Computed values

Task: estimate the r2SCAN meta-GGA result for Sn5TeSe5 (P-1).
Answer: cell length a 5.957 Å, length of lattice vector b 7.192 Å and c-axis length 8.528 Å

Q: What does HSE06 hybrid DFT give for erbium stannate pyrochlore?
A: The calculated largest eigenvalue gap in the neighborhood of the Fermi level is 4.449 eV, the calculated electronic gap between occupied and empty levels is 4.449 eV and the highest spin moment of any atom is 2.954 μB.

Task: estimate the HISS result for the (11-20) surface of CaMg2PBi (P3m1) (6.7 Å slab).
Answer: CBM depth below vacuum 3.40 eV

Task: estimate the HSE06+D3(BJ) result for a nanosheet of BaRh2F12 (P-1) (1-layer-thick film).
Answer: magnetic moment per atom 0.27 μB per atom

Task: estimate the r2SCAN meta-GGA result for wulfenite (lead molybdenum oxide).
Answer: elastic tensor component C44 27.57 GPa, Poisson's ratio νH in the Hill approximation 0.341, speed of sound (longitudinal, polycrystalline) 4.061 km/s, polycrystalline shear wave velocity 1.994 km/s and Debye temperature ΘD from the average sound velocity 270.5 K
As measured, it has a C44 of 26.7 GPa (experiment of Coquin 1971), a Poisson's ratio of 0.35, a longitudinal speed of sound of 3630 m/s, a transverse speed of sound of 1.876 km/s (298 K, Hill average from single-crystal elastic constants, ultrasonic pulse) and a Debye temperature of 190 K (from elastic constants).

Q: What does r2SCAN+D3(BJ) give for Hf3TiS8 (R-3m)?
A: The cell length a is 7.162 Å and the c-axis length is 17.91 Å.

Task: estimate the DFT (PBEsol) result for Cd4MnS4Se (I-4).
Answer: highest spin moment of any atom 4.128 μB

Q: What does PET-OMat-S (machine-learned potential) give for the (101) surface of YCu4Al2 (I4/mmm) (4.0 Å slab)?
A: The surface energy σ is 1.44 J/m2.

Task: estimate the MACE-MPA-0 (machine-learned potential) result for RhNiSiGe3 (Cm).
Answer: formation energy referenced to the R-3m phases of RhNiSi4 and RhNiGe4 16.92 meV/atom

Q: What does r2SCAN meta-GGA give for a Pb_Ga center in CuGaSn2O6 (R3) (1 in every 4 substituted)?
A: The substitutional energy is 2.60 eV.

Q: What does DFT (PBEsol) give for Ag2HgGeS2Se2 (Fmm2)?
A: The isotropic shear modulus μ (Hill approximation) is 15.80 GPa, the VRH-averaged elastic modulus E is 43.58 GPa, the Poisson's ratio νH in the Hill approximation is 0.379, the speed of sound (longitudinal, polycrystalline) is 3.636 km/s, the polycrystalline shear wave velocity is 1.606 km/s and the Debye temperature ΘD from the average sound velocity is 186.9 K.

Q: What does HSE06 hybrid DFT give for LaNpAu4Ge4 (Cmmm)?
A: The calculated band-gap energy is 0.00 eV.

Task: estimate the r2SCAN meta-GGA result for the (11-20) surface of CoAuIn3 (P3m1) (4.5 Å slab).
Answer: avg. NN distance rNN 2.686 Å, extent of the slab's atomic coordinates along the surface normal 2.845 Å and shortest interatomic contact 2.623 Å

Q: What does r2SCAN meta-GGA give for a Te_V center in Ca3V2O8 (tricalcium divanadate) (C2/m) (1 in every 8 substituted)?
A: The net spin magnetization integrated over the cell is 1 μB and the highest spin moment of any atom is 0.315 μB.

Q: What does HSE06 hybrid DFT give for the (100) surface of HfIrGe (Pnma) (6.5 Å slab)?
A: The calculated band-gap energy is 0.00 eV.
As measured, bulk HfIrGe (Pnma) has a band gap of 0 eV (a metal, no gap).

Task: estimate the DFT (PBEsol) result for the (11-20) surface of RhPd (P3m1) (5.4 Å film).
Answer: surface energy σ 2.39 J/m2